First-principles data

When HfZrO4 in Cmmm is calculated with r2SCAN, the V/N is 12.7 Å3/atom.

We ran PBEsol on pre-perovskite lead(II) titanate and found that its V/N is 14.5 Å3/atom. In the lab, it shows a volume of 14.65 Å³/atom (293 K, diffraction).

When cubic lanthanum aluminium oxide (+3% axial strain in the [110] direction) is calculated with r2SCAN+D3(BJ), the V/N is 11.0 Å3/atom. When unstrained LaAlO3 (Pm-3m) is measured, the volume is 11.11 Å³/atom (diffraction).

We ran PBE on 3C-carborundum in F-43m, #216 (-1% (001) biaxial strain) and found that its V/N is 10.3 Å3/atom. When unstrained SiC (F-43m) is measured, the volume is 10.35 Å³/atom (diffraction).

When NbTaLi2O6 in C2/m, #12 (+2.4% axial strain in the [100] direction) is calculated with PBEsol, the V/N is 12.1 Å3/atom.

When cubic perovskite lead(II) zirconate is calculated with LDA, the V/N is 13.9 Å3/atom. As measured, PbZrO3 (Pbam) has a volume of 14.25 Å³/atom (300 K, diffraction).

We ran SevenNet-0 (machine-learned potential) on MnHgSe2 in P3m1, #156 and found that its V/N is 28.3 Å3/atom.

When K2HF in P4/mmm, #123 is calculated with r2SCAN, the V/N is 20.2 Å3/atom.

When orthorhombic perovskite lanthanum scandium oxide is calculated with PBEsol, the V/N is 13.1 Å3/atom. When it is measured, the volume is 13.31 Å³/atom (diffraction).

When HfWO4 in Cmmm (-1% biaxial strain in the (001) plane) is calculated with r2SCAN, the V/N is 11.9 Å3/atom.

We ran MACE-MPA-0 (machine-learned potential) on Sc3GaO6 in R-3, #148 (at 6 gigapascals) and found that its V/N is 11.5 Å3/atom.

When Hg4S3Te in P-4m2, #115 (ordered, space group Pmm2) is calculated with PBEsol, the V/N is 27.6 Å3/atom.

When Ru3VZr2Si3 in Amm2, #38 is calculated with PBE, the V/N is 15.2 Å3/atom.

We ran LDA on CsCl-type caesium iodide and found that its V/N is 42.4 Å3/atom. In the lab, it shows a volume of 47.62 Å³/atom (diffraction).

We ran PBE on TiZrN2O in Cc, #9 (-1% (001) biaxial strain) and found that its V/N is 11.7 Å3/atom.

We ran MACE-MPA-0 (machine-learned potential) on Cu2Co3 in C2/m, #12 (-0.8% (100) biaxial strain) and found that its V/N is 11.3 Å3/atom.

When SiGe in Pmm2, #25 (+3% (001) biaxial strain) is calculated with LDA, the V/N is 21.6 Å3/atom.

When InAlY2N4 in I-4m2, #119 is calculated with PBE, the V/N is 13.0 Å3/atom.

We ran LDA on HfMoP2 in P-3m1, #164 (+3.6% axial strain in the [11-20] direction) and found that its V/N is 15.6 Å3/atom.

When Ge2TiSnO6 in I4mm, #107 (at 6 gigapascals) is calculated with r2SCAN, the V/N is 12.4 Å3/atom.

We ran revPBE on Pt in Im-3m and found that its V/N is 16.0 Å3/atom. As measured, Pt (Fm-3m) has a volume of 15.08 Å³/atom (diffraction).

We ran PBEsol on Sn3GeSi2N8 in Pm (+0.75% biaxial strain in the (010) plane) and found that its V/N is 13.8 Å3/atom.

When hcp Cu in P63/mmc (+0.75% biaxial strain in the (10-10) plane) is calculated with MEAM (force field), the V/N is 11.9 Å3/atom. As measured, unstrained Cu (Fm-3m) has a volume of 11.79 Å³/atom (293 K, diffraction).

When Au3NaSe2 in P-3m1, #164 is calculated with PBEsol+D3(BJ), the V/N is 23.1 Å3/atom.